Compound & Space group & Case & Method & Remark & Bulk modulus [GPa] & experiment \\
\hline
tetragonal Pb$_5$STe$_4$ & #139 & - & GGA-PBE & - & 39 & - \\
trigonal YScN$_2$ & #156 & - & GGA-PBEsol & - & 141 & - \\
hcp palladium & #194 & - & SevenNet-0 (machine-learned potential) & - & 163 & Pd (Fm-3m): bulk modulus 180.8 GPa (298 K, isothermal) \\
cubic AgLiS & #216 & - & PBE+D3(BJ) & - & 61 & - \\
rhombohedral Ga$_6$PAs$_4$Sb & #146 & - & PET-OMAD-S (machine-learned potential) & - & 62 & - \\
orthorhombic YLu$_2$N$_3$ & #71 & - & SevenNet-0 (machine-learned potential) & - & 157 & - \\
orthorhombic NbTaC$_2$ & #51 & - & GGA-PBEsol & - & 327 & - \\
tetragonal Ni$_6$CoFe & #123 & - & PET-OMat-S (machine-learned potential) & - & 174 & - \\
tetragonal sodium & #139 & - & r2SCAN+SOC & - & 8 & Na (Im-3m): bulk modulus 6.42 GPa \\
orthorhombic ytterbium niobate & #65 & - & MACE-MPA-0 (machine-learned potential) & - & 122 & - \\
tetragonal CaSrAsBr & #123 & - & GGA-PBEsol & - & 41 & - \\
cubic magnesium telluride & #216 & - & GGA-PBE & - & 34 & - \\
rhombohedral AlFeO$_3$ & #155 & - & MACE-MPA-0 (machine-learned potential) & not the ground state & 156 & - \\
CaSrHf2O6 & P4/mmm & - & MACE-MPA-0+D3(BJ) (machine-learned potential) & - & 173 & - \\
triclinic La$_3$SiI$_5$ & #2 & - & PET-OMAD-S (machine-learned potential) & - & 12 & - \\
SnSi3 & P-4m2 & on the lattice of GeSi3 & PET-MAD-S 1.6 (machine-learned potential) & - & 122 & - \\
hexagonal cadmium telluride & - & - & DFT-LDA & - & 47 & CdTe (F-43m): bulk modulus 42.4 GPa \\
monoclinic WCS & #12 & - & PET-MAD-S 1.6 (machine-learned potential) & - & 225 & - \\
hexagonal GePbC$_2$ & #187 & - & rev-vdW-DF2 & - & 60 & - \\
tetragonal HgInS & #123 & - & PET-MAD-S 1.6 (machine-learned potential) & - & 33 & - \\
CaTaO3 & Pm-3m & - & SevenNet-l3i5 (machine-learned potential) & - & 197 & - \\
rhombohedral NiFe$_4$ & #166 & - & MACE-MPA-0 (machine-learned potential) & - & 170 & Fe0.8Ni0.2 (alloy, ε (hcp), P63/mmc): bulk modulus 171.8 GPa (high-pressure phase, extrapolated to zero pressure, diamond-anvil XRD) \\
BeCo & Pm-3m & - & MACE-MPA-0 (machine-learned potential) & - & 170 & - \\
rhombohedral WLa$_2$S$_6$ & #148 & - & PET-OMAD-S (machine-learned potential) & - & 29 & - \\